DFT results

In the lab, GaAs (F-43m) shows a volume of 22.59 Å³/atom (diffraction). We ran GGA-PBE on wurtzite GaAs (P63mc) and found that its volume is 23.7 Å³ per atom.

When Rb3NaLi4O4 (Pm) is calculated with SevenNet-0 (machine-learned potential), the volume is 17.2 Å³ per atom.

When Co2HfSi2 (I4/mmm, no. 139) is calculated with GGA-PBE, the volume is 13.3 Å³ per atom.

When Ga4AlP2As3 (I-4m2) is calculated with r²SCAN, the volume is 21.7 Å³ per atom.

When Nb2Cd3Sb3P (R3m) is calculated with PET-OMAD-S (machine-learned potential), the volume is 26.1 Å³ per atom.

When NbWMo2Ge4Si4 (P1) is calculated with GGA-PBE, the volume is 14.8 Å³ per atom.

We ran EAM (force field) on MoPb2 (P6222) and found that its volume is 25.5 Å³ per atom.

In the lab, InTe (Fm-3m) shows a volume of 29.22 Å³/atom (diffraction). We ran GGA-PBE on NaCl-type InTe and found that its volume is 30.7 Å³ per atom.

When Ga3AlN4 (C2/m) is calculated with SevenNet-l3i5 (machine-learned potential), the volume is 9.4 Å³ per atom.

When Li4SSe (R-3m, no. 166) is calculated with PET-OMat-S (machine-learned potential), the volume is 16.7 Å³ per atom.

We ran LAK on TiZrO4 (P21/c) and found that its volume is 11.9 Å³ per atom.

As measured, CeO2 (Fm-3m) has a volume of 13.20 Å³/atom (diffraction). We ran MACE-MPA-0 (machine-learned potential) on ceria (CeO2) (Fm-3m) and found that its volume is 13.6 Å³ per atom.